Calculated properties

Within HSE06, orthorhombic copper chromium tin selenide CuCrSnSe₄ [Imma, #74] is found to have a computed E_g (direct) of 0.55 eV. Experimentally, CuCrSnSe4 (cubic, Fd-3m) has a band gap of 0.5 eV. tetragonal K₂NaOBr [P4/mmm, #123] was studied in r²SCAN, where its formation energy from the elements equals -1.52 eV per atom. hexagonal intermetallic Zr₅Pt₃ [P6₃/mcm, #193] was studied in r²SCAN, where its atomic volume equals 19.9 Å3/atom. Within r²SCAN, rhombohedral strontium iron palladium oxide Sr₂FePdO₆ [R-3, #148] is found to have a computed band gap of 0.00 eV. Within r²SCAN, cubic manganese cobalt silicide Mn₃Co₄Si [Im-3m, #229] is found to have a maximum local magnetic moment of 3.05 μ_B, a magnetisation μ_0M of 1.70 T, a spin polarization ratio at the Fermi energy (absolute value) of 92 % and an energy of the lowest non-ferromagnetic order relative to the ferromagnetic state of 98 meV per magnetic atom. Within r2SCAN+rVV10, monoclinic Cd₂Ge₂Sb₃P [C2, #5] is found to have a net magnetic moment μ of 0.00 μB/atom. Within r²SCAN, orthorhombic ZrAsTe [Immm, #71] is found to have a crystal density of 6.74 g/cm³, a decomposition energy (negative if stable) of -4 meV/atom, a cohesive energy E_c of 4.63 eV per atom and a DOS at the Fermi level of 0.12 per eV per atom. Within r²SCAN, the (110) facet of Cu3Au-type Pt₃In is found to have an electron work function of 4.72 eV. Within AFQMC on cohesion (with the RPA's size correction), CuAlSnSe4 [I-4] is found to have an AFQMC atomization energy per atom of 3.64 eV per atom and a relative correlation contribution to the cohesive energy of 46.1 %. Within HSE06, orthorhombic cesium vanadium oxide CsVO₃ [Pbcm, #57] is found to have a net magnetic moment μ of 0.00 μB/atom. Within r²SCAN, MnCo5 [Cmmm] is found to have a modulus of elasticity in shear of 107 GPa and a Young's modulus of 269 GPa. The (010) facet of orthorhombic intermetallic NbNiAl [Amm2, #38] was studied in r²SCAN, where its electron work function equals 4.50 eV. cubic silver titanium telluride Ag₃TiTe₄ [P-43m, #215] was studied in r2SCAN+rVV10, where its formation energy from the elements equals -0.28 eV per atom. Within r²SCAN, LaIrSn [P-62m] is found to have a modulus of elasticity in shear of 39 GPa and a Young's modulus of 106 GPa. Within r²SCAN, the (211) facet of tetragonal intermetallic Re₂Be [I4/mcm, #140] is found to have a surface energy σ of 3.60 J m-2. epsilon-TiO was studied in r2SCAN, quasi-harmonic to first order, where its α_V/3 at 300 K (r2SCAN) equals 6.7 ppm/°C, its mean α_L (r²SCAN, 300–1000 K) equals 8.5 ppm/°C, its r2SCAN Grüneisen parameter γ at 300 K equals 1.53 and its α_V B_T (300 K, r²SCAN) equals 4.57 MPa/K. Measurements on TiO (phase not stated) find a linear thermal expansion coefficient of 9.06 10⁻⁶/K (298 to 773 K). triclinic sodium titanium oxide Na₈Ti₅O₁₄ [P-1, #2] was studied in r2SCAN+U, where its modulus of elasticity in shear equals 49 GPa and its Young's modulus equals 123 GPa. Within r²SCAN, orthorhombic rubidium lithium oxide RbLiO [Pnma, #62] is found to have a net magnetic moment μ of 0.00 μB/atom. Within r²SCAN, Al5O7(OH) [P63mc] is found to have a bulk modulus of 216 GPa. orthorhombic palladium selenide Pd₇Se₄ [P2₁2₁2, #18] was studied in r²SCAN, where its modulus of elasticity in shear equals 29 GPa and its Young's modulus equals 81 GPa. Within r²SCAN, cubic PoO₂ [Fm-3m, #225] is found to have a crystal density of 9.87 g/cm³, a decomposition energy (negative if stable) of 73 meV/atom and a cohesive energy E_c of 3.63 eV per atom. Experiment gives it a density of 8.9 g/cm³ (cubic, 298 K). The (001) facet of triclinic barium lead oxide Ba₂PbO₃ [P-1, #2] was studied in r²SCAN, where its surface energy σ equals 0.26 J m-2. Within r2SCAN+rVV10, the (101) facet of antimonselite (Sb₂Se₃) is found to have a surface energy σ of 0.27 J m-2. cubic Hg₃Se₂F₂ [I2₁3, #199] was studied in r2SCAN+rVV10, where its atomic volume equals 20.4 Å3/atom. hexagonal Y₃CuGeSe₇ [P6₃, #173] was studied in HSE06, where its computed band gap equals 2.06 eV. Within r²SCAN, oldhamite (CaS) is found to have a formation energy from the elements of -2.46 eV per atom. Experiment gives it a formation enthalpy of -478.3 kJ/mol (B1, 298 K). Within r2SCAN+U, triclinic vanadium oxide V₇O₁₃ [P1, #1] is found to have an atomic volume of 10.1 Å3/atom. Experimentally, V7O13 (P-1) has a volume of 9.93 Å³/atom (diffraction). rhombohedral intermetallic NbCo₂Pd [R-3m, #166] was studied in PBEsol+DMFT at 600 K with a fixed double counting, where its magnetic-ion contribution to the states at the poorer edge of the DMFT gap (0 if there is no gap or a wide band sets it) equals 0.00 %. Within r²SCAN, Ir4ZnB3 [Pmmm] is found to have an atomic volume of 11.5 Å3/atom. As measured, it has a volume of 11.44 Å³/atom (diffraction). Within r²SCAN, Mn7PdN2 [P4/mmm] is found to have an atomic volume of 12.6 Å3/atom. Within r²SCAN, the (114) facet of orthorhombic intermetallic Co₃Al₂Sn₂ [Immm, #71] is found to have an electron work function of 4.56 eV. Within derived from the RPA on formation and cohesion (on r2SCAN's orbitals), powellite (CaMoO₄) is found to have a ΔE_f per O atom (RPA) of -3.94 eV.